compound & symmetry & system & functional & remark & result & experimental value \\
\hline
SnTe & - & sheet, -1.5% uniaxial strain in its plane, at right angles to a shortest lattice vector & PBEsol & - & total energy per atom referenced to zero strain 1.214 meV per atom; uniaxial membrane stress (negative in compression) -0.518 N/m & - \\
monoclinic Ag2MnGeO4 & Pc & - & PBE+U & - & max. atomic spin moment ms 4.580 μB & - \\
Ti3S2Se4 & P-3m1 & - & PBE+D3(BJ) & - & atomic volume 19.7 A^3/atom & - \\
trigonal Li2SbOF5 & P31 & - & HSE06@PBE & - & calculated min. direct gap 4.484 eV & - \\
trigonal HfSSe & P3m1 & biaxial ε∥ = -1.5%, (0001) plane & r2SCAN+D3(BJ) & - & a-axis lattice constant 3.628 Å; cell parameter along the c axis 24.29 Å; ρ 6.948 g/cm^3; mean NN distance 2.576 Å; minimum distance from Se to its nearest neighbors 2.637 Å; d_max from Se to its first coordination shell 2.650 Å & - \\
cubic La2CoSnO6 & Fm-3m & pressure: 10 GPa & PBE & - & a-axis lattice constant 7.836 Å; ρ 7.612 g/cm^3; mean NN distance 2.085 Å & - \\
Au & Fm-3m & - & LDA & - & density of states N(E) averaged over approximately EF ± 0.2 eV 0.269 states/eV per atom; mean Fermi speed 14.01 10⁵ m/s; Hill shear modulus 26.85 GPa; modulus of elasticity (Hill average) 76.70 GPa; elastic stiffness coefficient c11 193.3 GPa; elastic stiffness coefficient c12 170.8 GPa & shear modulus 28 GPa (fcc, 293 K), Young's modulus 79 GPa (annealed), C11 192.44 GPa (single crystal, 296.5 K), C12 157 GPa (fcc) \\
SiO2 & Pna21 & - & WC & - & incompressibility 22 GPa & SiO2 (amorphous, fused quartz): bulk modulus 36.4 GPa (ultrasonic) \\
tetragonal SrIBr & P4/nmm & - & PW91 & - & calculated band gap 3.11 eV & SrIBr (Pnma): optical gap 5.7 eV (78 K) \\
tetragonal La3TiAl2O9 & P4/mmm & -2% axial strain in the [110] direction & PBE & - & calculated band gap 0.00 eV & - \\
Cs5RbCl6 & P2/m & - & PET-MAD-S 1.6 (machine-learned potential) & - & incompressibility 18 GPa & - \\
orthorhombic W2MoSi6 & C222 & +1% axial strain in the [001] direction & RPBE & - & calculated band gap 0.00 eV & - \\
SbGa2As3 & P3m1 & - & LDA & - & density of states N(E) averaged over approximately EF ± 0.2 eV 0.340 states/eV per atom & - \\
hexagonal TaSnS2 & P63/mmc & - & PBE & - & calculated band gap 0.00 eV & band gap 0 eV (a metal, no gap) \\
Ruddlesden–Popper Sr3Ti2O7 & I4/mmm & -1.6% uniaxial strain along [110] & PBE & - & calculated band gap 1.91 eV & unstrained Sr3Ti2O7 (layered perovskite, I4/mmm): band gap 3.2 eV \\
rutile SnO2 & P42/mnm & +3% biaxial strain in the (001) plane & rigid-ion Morse (force field) & - & atomic volume 12.5 A^3/atom & unstrained SnO2 (P42/mnm): volume 11.91 Å³/atom (diffraction) \\
SrZn2 & Fd-3m & - & LDA & - & calculated band gap 0.00 eV & - \\
WHfS4 & Cmmm & - & PBEsol & - & density of states N(E) averaged over approximately EF ± 0.2 eV 0.664 states/eV per atom & - \\
hexagonal Cd & P6/mmm & - & RPBE & - & density of states N(E) averaged over approximately EF ± 0.2 eV 0.415 states/eV per atom & - \\
Pt2AgNiSi4 & Pm & - & MACE-MPA-0 (machine-learned potential) & without LO-TO splitting & ω_max(Γ) 355 cm^-1 & - \\
WO3 & Pm-3m & +1.5% biaxial strain in the (110) plane, other dimensions held & GW (G₀W₀@PBE) & - & calculated band gap 0.83 eV & WO3 (P21/c): band gap 2.7 eV (n-type) \\
α-CsSnI3 & Pm-3m & +1.2% uniaxial strain along [111] & MACE-MPA-0 (machine-learned potential) & - & atomic volume 49.8 A^3/atom & unstrained CsSnI3 (Pnma): volume 43.59 Å³/atom (300 K, diffraction) \\
orthorhombic Ru3PtPdNi & Pmm2 & - & PBE & - & d_max from Pd to its first coordination shell 2.790 Å & - \\
orthorhombic Sn3SiO8 & Cmmm & biaxial ε∥ = +1%, (100) plane & PBE & - & d_max from O to its first coordination shell 2.068 Å; ε⊥ (normal to the (100) plane) -0.416 % & - \\